Simulation summary

ZnAuNiY in R3m, no. 160 / DFT-PBEsol (remark: without LO-TO splitting) / ω_max(Γ): 221 cm⁻¹
Mg2SrH6 in P-31m, no. 162, -0.75% biaxial strain in the (11-20) plane / DFT-PBEsol (remark: without LO-TO splitting) / ω_max(Γ): 1331 cm⁻¹
Ti2Ru3Al in P4/mmm / DFT-r2SCAN (remark: without LO-TO splitting) / ω_max(Γ): 373 cm⁻¹
GeSi3 in P2/m, no. 10, -1% biaxial strain in the (010) plane / Tersoff (force field) (remark: without LO-TO splitting) / ω_max(Γ): 541 cm⁻¹; vs measured: Si0.75Ge0.25 (diamond-type random alloy, Fd-3m): highest zone-centre phonon = 502 cm⁻¹ (film, 300 K, Raman scattering)
CuPtScMg in F-43m, no. 216 / HISS (remark: without LO-TO splitting) / ω_max(Γ): 286 cm⁻¹
Sr2AsCl in R-3m / DFT-r2SCAN (remark: without LO-TO splitting) / ω_max(Γ): 168 cm⁻¹
HfSSe in P3m1, no. 156, -0.8% biaxial strain in the (0001) plane / PET-OMat-S+D3(BJ) (machine-learned potential) (remark: without LO-TO splitting) / ω_max(Γ): 329 cm⁻¹
AlGa2InSb2As2 in Cm, no. 8, -3% uniaxial strain along [001], other dimensions held / DFT-PBEsol (remark: without LO-TO splitting) / ω_max(Γ): 353 cm⁻¹
MgTe in Fm-3m, at 0.5 GPa / DFT-PBEsol (remark: without LO-TO splitting) / ω_max(Γ): 161 cm⁻¹; vs measured: MgTe (phase not stated) at ambient pressure: zone-centre TO phonon = 235 cm⁻¹ (300 K, Raman spectroscopy)
Fe2AlSi in P4/mmm, -3.6% biaxial strain in the (100) plane, other dimensions held / DFT-PBEsol (remark: without LO-TO splitting) / ω_max(Γ): 453 cm⁻¹
AgAuCaGe2 in I-4m2, no. 119, on the lattice of CaAuCuGe2 / PET-OMat-S (machine-learned potential) (remark: without LO-TO splitting) / ω_max(Γ): 289 cm⁻¹
Ga3P2Sb in I-4m2, no. 119, +1.6% biaxial strain in the (001) plane / DFT-r2SCAN (remark: without LO-TO splitting) / ω_max(Γ): 343 cm⁻¹; vs measured: Ga3P2Sb (alloy, F-43m): highest zone-centre phonon = 335 cm⁻¹ (film, Raman scattering)
CuKCs2F6 double perovskite, -2.4% biaxial strain in the (111) plane, other dimensions held / DFT-PBEsol (remark: without LO-TO splitting) / ω_max(Γ): 494 cm⁻¹
TaScC2 in R-3m, no. 166 / DFT-HSE06 (remark: without LO-TO splitting) / ω_max(Γ): 740 cm⁻¹
GaB4As3Sb2 in R3m / DFT-r2SCAN (remark: without LO-TO splitting) / ω_max(Γ): 682 cm⁻¹
HfTlLiF6 in P312, no. 149 / DFT-PBEsol (remark: without LO-TO splitting) / ω_max(Γ): 576 cm⁻¹